C20H8N2S4 (P21): theory against experiment

Volume: calculated: rev-vdW-DF2 11.95 Å³/atom; optPBE-vdW 12.3 Å³/atom; PET-OMAD-S+D3(BJ) (machine-learned potential) 11.3 Å³/atom; HSE06+D3(BJ) 11.87 Å³/atom; r2SCAN+rVV10 11.68 Å³/atom; rVV10 11.81 Å³/atom | measured: 12.16 Å³/atom (298 K, diffraction)